| crystal | space group | system | observed | theory | remark | result |
|---|---|---|---|---|---|---|
| ZrAs2O6F2 | P-3m1 | at 2 GPa | - | rVV10 | doubtful: it relaxed to a cell whose proportions differ from the given one's by over 8% | theoretical direct gap Eg,dir 3.254 eV |
| KNa2LaI6 (potassium sodium lanthanum iodide) | R3 | (0001) plane strained biaxially by +1.5% | - | PBE0 | - | theoretical direct gap Eg,dir 5.298 eV |
| FeSi-type RuSi | P213 | +1% uniaxial strain along [110], other dimensions held | unstrained RuSi (P213): band gap 0.26 eV (electrical transport) | TPSSh | - | theoretical direct gap Eg,dir 0.739 eV |
| RbSrBiBr6 (rubidium strontium bismuth bromide) | P312 | - | - | CAM-B3LYP | - | theoretical direct gap Eg,dir 7.137 eV; GH 4.15 GPa; Hill-averaged Young's modulus 10.91 GPa; elastic stiffness constant C11 21.38 GPa; elastic stiffness constant C12 11.89 GPa; elastic stiffness constant C13 6.57 GPa |